DFT results

[r²SCAN] PtFeCa₂O₆ in R3̄: lattice parameter along the a axis = 5.510 Å, unit cell dimension c = 12.90 Å, theoretical density = 6.271 g/cm³, average nearest-neighbor distance ⟨dNN⟩ = 2.019 Å
[r²SCAN] Mg3MoN3 in Cmcm, +1.6% biaxial strain in the (001) plane: lattice parameter along the a axis = 8.533 Å, cell parameter along the b axis = 8.820 Å, unit cell dimension c = 4.362 Å, theoretical density = 4.267 g/cm³, average nearest-neighbor distance ⟨dNN⟩ = 2.041 Å, minimum distance from Mg to its nearest neighbors = 2.141 Å
[r²SCAN+rVV10] ZnSc₂GeO₅ in P3m1: lattice parameter along the a axis = 3.197 Å, unit cell dimension c = 12.28 Å, theoretical density = 4.706 g/cm³, average nearest-neighbor distance ⟨dNN⟩ = 2.130 Å
[r²SCAN] ordered HfPtZn₀.₇₅Cd₀.₂₅ in P1̄: lattice parameter along the a axis = 4.964 Å, cell parameter along the b axis = 6.914 Å, unit cell dimension c = 6.916 Å, theoretical density = 14.35 g/cm³, average nearest-neighbor distance ⟨dNN⟩ = 2.679 Å, minimum distance from Zn to its nearest neighbors = 2.595 Å
[r²SCAN+rVV10] Ge₄SiC₃ in Pmm2, P = 8 GPa: lattice parameter along the a axis = 3.352 Å, cell parameter along the b axis = 5.886 Å, unit cell dimension c = 5.883 Å, theoretical density = 5.073 g/cm³, average nearest-neighbor distance ⟨dNN⟩ = 1.898 Å, minimum distance from Si to its nearest neighbors = 1.919 Å
[r²SCAN] Ga6AlN2P5 in Cm: lattice parameter along the a axis = 12.10 Å, cell parameter along the b axis = 3.684 Å, unit cell dimension c = 10.93 Å, theoretical density = 4.300 g/cm³, average nearest-neighbor distance ⟨dNN⟩ = 2.169 Å, angle β between the conventional lattice vectors a and c = 95.08 degrees
[HSE06] Cd₄OS₃ in Pmn2₁: lattice parameter along the a axis = 8.062 Å, cell parameter along the b axis = 6.982 Å, unit cell dimension c = 6.527 Å, theoretical density = 5.079 g/cm³, average nearest-neighbor distance ⟨dNN⟩ = 2.340 Å, minimum distance from O to its nearest neighbors = 2.220 Å
[r²SCAN] alpha-Bi₂O₃, uniaxially strained by -2% along [100]: lattice parameter along the a axis = 5.763 Å, cell parameter along the b axis = 8.290 Å, unit cell dimension c = 7.497 Å, theoretical density = 9.328 g/cm³, average nearest-neighbor distance ⟨dNN⟩ = 2.158 Å, minimum distance from Bi to its nearest neighbors = 2.133 Å; vs lab value: Bi2O3 (alpha, monoclinic, P21/c): a = 5.849, b = 8.164, c = 7.504 Å (300 K, synchrotron powder XRD, on the paper's own axes); unstrained Bi2O3 (monoclinic, P21/c): density = 9200 kg/m³
[r²SCAN] Ti3MoCu3 in R3m: lattice parameter along the a axis = 2.781 Å, unit cell dimension c = 46.12 Å, theoretical density = 6.941 g/cm³, average nearest-neighbor distance ⟨dNN⟩ = 2.637 Å
[r²SCAN+rVV10] PtSn₃S₃Se₅ in P3m1: lattice parameter along the a axis = 3.737 Å, unit cell dimension c = 23.68 Å, theoretical density = 6.043 g/cm³, average nearest-neighbor distance ⟨dNN⟩ = 2.603 Å
[HSE06+D3] ordered Ga₀.₅Al₀.₅Se in P6̄m2: lattice parameter along the a axis = 3.749 Å, unit cell dimension c = 16.58 Å, theoretical density = 4.189 g/cm³, average nearest-neighbor distance ⟨dNN⟩ = 2.448 Å, minimum distance from Al to its nearest neighbors = 2.444 Å, longest center-to-vertex distance in the Al coordination polyhedron = 2.570 Å
[PBEsol] NiZnO₂ in R3m, parallel spin configuration: lattice parameter along the a axis = 3.166 Å, unit cell dimension c = 15.71 Å, theoretical density = 5.703 g/cm³, average nearest-neighbor distance ⟨dNN⟩ = 1.939 Å